DFT results

Ga4TeSe3 (space group P3m1, no. 156), -1.2% uniaxial deformation along [11-20] | PBE+rVV10L | mean electron mass 0.09 electron masses
2H-WSe2 (space group P6_3/mmc, no. 194), +1.2% (0001) biaxial strain | GFN1-xTB (tight binding) | energy relative to the unstrained cell 3.356 meV/atom | mean in-plane stress, positive in tension 2.338 GPa
WIr2Al (space group Fm-3m, no. 225) | DFT (PBE) | energy of formation -0.14 eV per atom
MnFePtCo (space group P4mm, no. 99), +1.2% (100) biaxial strain | DFT (PBEsol) (remark: doubtful) | lattice constant c 6.649 Å | density 12.04 g/cm³ | mean distance to the nearest neighbour 2.493 Å | shortest distance from Co to its first shell of neighbours 2.410 Å | longest distance from Co to its first shell of neighbours 2.782 Å | strain normal to the (100) plane -1.067 %
MgZn2Te3 (space group P3m1, no. 156) | TASK | mean electron mass 0.17 electron masses
SnSi3C4 (space group P-43m), -0.8% uniaxial strain along [111] | DFT (PBE) | mean electron mass 0.57 electron masses
HfSi3O8 (space group C2/m, no. 12) | DFT (r2SCAN) | calculated band gap 4.05 eV
InP, -3% (001) biaxial strain | CHGNet 0.3.0 (machine-learned potential) (remark: without LO-TO splitting) | top optical phonon 200 cm⁻¹ [measured: unstrained InP (zinc blende, F-43m): highest zone-centre phonon = 305 cm⁻¹ (single crystal, 300 K, Raman scattering)]
WMoN2 (space group P-6m2, no. 187), -2% (0001) biaxial strain | BLYP | calculated band gap 0.00 eV
TaNb2C3 (space group Immm) | DFT-LDA | lowest optical phonon at the zone centre (negative if imaginary) 141.4 cm⁻¹
L12 Fe3Pt (space group Pm-3m, no. 221) | DFT (PBEsol) | net moment 1.97 μB per atom [measured: Fe0.75Pt0.25 (alloy, Fm-3m): saturation moment per atom = 2.2 μB (magnetization)]
Al5As2Sb3 (space group I-4m2) | WC | mean electron mass 0.12 electron masses
cubic perovskite AgMgF3, fixed NaMgF3 cell | PBE+D3(BJ) | shear modulus (Hill average) 42.93 GPa | Young's modulus (Hill average) 111.9 GPa | elastic constant C11 170.5 GPa | elastic constant C12 57.03 GPa | elastic constant C44 35.58 GPa
D022 TaPd3 | MACE-MPA-0 (machine-learned potential) | volume 15.5 Å³ per atom [measured: volume = 15.01 Å³/atom (diffraction)]
rutile GeO2 (space group P4_2/mnm, no. 136) | DFT (PBEsol) | calculated smallest direct gap 1.561 eV [measured: band gap = 4.68 eV (rutile)]
TiGeSiO6 (space group P2, no. 3) | DFT (PBEsol) | energy of formation -2.52 eV per atom
AlCl3 (space group C2/m, no. 12), +1% (001) biaxial strain | PBE+D3(BJ) | lattice constant a 5.991 Å | lattice constant b 10.37 Å | lattice constant c 6.145 Å | density 2.446 g/cm³ | mean distance to the nearest neighbour 2.336 Å | shortest distance from Cl to its first shell of neighbours 2.336 Å [measured: AlCl3 (C2/m): a = 5.914, b = 10.234, c = 6.148 Å (diffraction structure refinement, on the paper's own axes); unstrained AlCl3 (C2/m): density = 2.44 g/cm³ (288 to 298 K)]
HfS2, sheet | DFT (PBE) (remark: without LO-TO splitting) | top optical phonon 316 cm⁻¹
LiBr (space group Fm-3m, no. 225), fixed LiCl cell | GW (G₀W₀@PBE) | calculated band gap 7.87 eV [measured: unstrained LiBr (NaCl structure, Fm-3m): band gap = 7.6 eV]
NaLaTi2O6 (space group Pmm2, no. 25), at 5 GPa | DFT-LDA | volume 11.0 Å³ per atom
B1 LaAs | DFT (PBE) | shear modulus (Hill average) 40.11 GPa | Young's modulus (Hill average) 99.59 GPa | elastic constant C11 147.7 GPa | elastic constant C12 22.46 GPa | elastic constant C44 29.53 GPa
MgHg2ZnO4 (space group Pmmm, no. 47) | DFT (r2SCAN) | density of states within about 0.2 eV of the Fermi level 0.124 states/eV per atom
PtTl4 (space group Im-3m), at 2 GPa | DFT (PBE) | density of states within about 0.2 eV of the Fermi level 0.568 states/eV per atom
Sb2GaP2As (space group P3m1, no. 156) | DFT (PBEsol) | volume 27.5 Å³ per atom
NiAs-type MnSb (space group P6_3/mmc, no. 194), AFM, alternating (0001) planes | MS2 | net moment 0.00 μB per atom [measured: MnSb (P63/mmc): saturation moment per atom = 1.76 μB (0 K)]
kappa-Al2O3, +2.4% biaxial strain parallel to (010), zero out-of-plane strain | DFT (r2SCAN) | energy relative to the unstrained cell 15.46 meV/atom | mean in-plane stress, positive in tension 11.36 GPa
rock-salt NbN | DFT (r2SCAN) (remark: doubtful) | mean Fermi velocity 8.104 10⁵ m/s
MoS2, sheet, biaxial strain ε∥ = +1.2% | RPBE | mean electron mass 0.44 electron masses
In2Ga2SbAs3 (space group Pm, no. 6) | DFT (PBEsol) | mean distance from the Sb site to its 4 nearest neighbours 2.669 Å
Y2InGaO6 (space group P-6m2), -2% uniaxial strain along [1-100] | WC | calculated band gap 2.23 eV
rhombohedral GeTe | r2SCAN+rVV10 (remark: doubtful: it includes the strain energy of another functional's geometry) | energy relative to the rocksalt structure -26.58 meV/atom
ScAl3N4 (space group P3m1, no. 156), at 8 GPa | DFT (PBEsol) | static permittivity 9.8 [measured: Sc0.25Al0.75N (alloy, wurtzite, P63mc): static permittivity = 22 (film, along c, 300 K, capacitance-voltage)]